[derived from HSE06, and from the study of self-trapping (r2SCAN+rVV10, with the carrier's self-interaction removed), with any spin-orbit correction] KHTe2O6F2 [No. 1]: calculated bandgap with any SOC correction, minus the depth of the hole polaron level = 1.53 eV
[r2SCAN+U] Tl2Ba5Mn5(SO4)12 [No. 3]: K0 = 33 GPa
[r2SCAN+rVV10] W6MoSe6S8 [No. 146]: crystallographic density Dx = 7.92 g/cm3, energy above the convex hull of competing phases = 4 meV per atom, cohesive energy Ec = 5.43 eV per atom
[r2SCAN+rVV10] Cs4Zr5O12 [P63/mmc]: magnetic moment per atom = 0.00 μB/atom
[r2SCAN+rVV10] MgIn2SnSb4 [No. 111]: crystallographic density Dx = 5.17 g/cm3, energy above the convex hull of competing phases = 20 meV per atom, cohesive energy Ec = 2.89 eV per atom
[r2SCAN+rVV10] YCrB4 [No. 55]: crystallographic density Dx = 5.21 g/cm3, energy above the convex hull of competing phases = -114 meV per atom, cohesive energy Ec = 6.27 eV per atom, total density of states (TDOS) at EF = 0.04 per eV per atom [experiment: density 5.14 g/cm³ (YCrB4 type)]
[r2SCAN meta-GGA] LaNi2P2 [I4/mmm], (102) surface, no spin: work function = 4.04 eV
[r2SCAN meta-GGA] CaCu2Se2 [No. 164]: crystallographic density Dx = 5.54 g/cm3, energy above the convex hull of competing phases = 50 meV per atom, cohesive energy Ec = 3.96 eV per atom
[HSE06+D3] Ti13P2S27 [P3]: magnetic moment per atom = 0.00 μB/atom
[r2SCAN meta-GGA] Sc2CS [No. 166]: crystallographic density Dx = 3.65 g/cm3, energy above the convex hull of competing phases = -62 meV per atom, cohesive energy Ec = 6.21 eV per atom
[r2SCAN meta-GGA] SmOs2Si2 [No. 139]: K0 = 166 GPa
[r2SCAN meta-GGA] Mo5N6 [No. 193]: crystallographic density Dx = 8.16 g/cm3, cohesive energy Ec = 5.64 eV per atom, total density of states (TDOS) at EF = 0.05 per eV per atom
[r2SCAN meta-GGA] rutile NbO2 [No. 136]: V/N = 11.8 Å³ per atom [experiment: NbO2 (I41/a): volume 11.68 Å³/atom (diffraction)]
[r2SCAN meta-GGA] Lu2W3O12 [Pbcn]: magnetic moment per atom = 0.00 μB/atom
[r2SCAN meta-GGA] BaS2 [No. 15]: magnetic moment per atom = 0.00 μB/atom
[r2SCAN+rVV10] CsY18N18 [No. 123]: crystallographic density Dx = 5.27 g/cm3, energy above the convex hull of competing phases = 88 meV per atom, cohesive energy Ec = 6.36 eV per atom, total density of states (TDOS) at EF = 0.08 per eV per atom